Computed values

Q: What does HSE06 give for the (100) surface of CoPSe in Pca21 (11.0 Å film)?
A: The ionisation energy is 5.56 eV.

Task: estimate the GGA-PBEsol result for Ni8SnAs2(001) surface in P-1 (12.0 Å slab).
Answer: surface energy γ 1.73 J/m2

Q: What does HSE06 give for MgEr2 in I4/mmm?
A: The density of states N(E) averaged over approximately EF ± 0.2 eV is 0.833 states/eV per atom, the spin polarisation in the vicinity of the Fermi level is -20.11 % and the highest spin moment of any atom is 2.803 μB.

Task: estimate the HISS result for lanthanum yttrium sulfide(001) surface in P2_1/m (15.6 Å slab).
Answer: conduction band minimum below the vacuum level 4.34 eV

Task: estimate the GGA-PBEsol result for AlB2-type TaB2 in P6/mmm.
Answer: bulk modulus K 320 GPa
In experiments on TaB2 (P6/mmm), the bulk modulus is 336.3 GPa (AlB2-type hexagonal, powder, equation of state from high-pressure X-ray diffraction).

Q: What does GGA-PBEsol give for a neutral C-on-Si antisite (next to 1 C) in SnSi4C2Ge3 in Cm (periodic cell with 30 atoms)?
A: The density of states N(E) averaged over approximately EF ± 0.4 eV is 0.176 states/eV per atom.

Q: What does HSE06 give for Si4GeCSn2 in Pm (remark: doubtful: it includes the strain energy of another functional's geometry)?
A: The E_f is 0.38 eV per atom.

Q: What does HISS give for TaWCN(11-20) surface in P-6m2 (5.8 Å slab)?
A: The work function φ is 4.74 eV.

Task: estimate the GGA-PBEsol result for substitutional Cr on the B site in chalcopyrite CuBSe2 (1 of 10 replaced).
Answer: calculated largest gap near EF 0.558 eV and calculated gap between the highest occupied and lowest unoccupied levels 0.000 eV

Task: estimate the GGA-PBEsol result for substitutional Ni on the Rh site in ScRh2Si2 in I4/mmm (1 of 10 replaced).
Answer: density of states N(E) averaged over approximately EF ± 0.4 eV 0.464 states/eV per atom

Q: What does PBEsol+DMFT give for PtNiAl2(110) surface in Fm-3m (4.2 Å slab)?
A: The maximum long-time d-shell magnetic moment in the paramagnetic phase is 0.121 μB, the maximum equal-time d-shell moment is 0.973 μB and the mass enhancement factor is 1.212.

Task: estimate the BLYP result for a neutral Fe vacancy in MnRuFeAl in R3m (32-atom cell, from the pure elements) (remark: doubtful: it includes the strain energy of another functional's geometry).
Answer: formation energy E_f 1.06 eV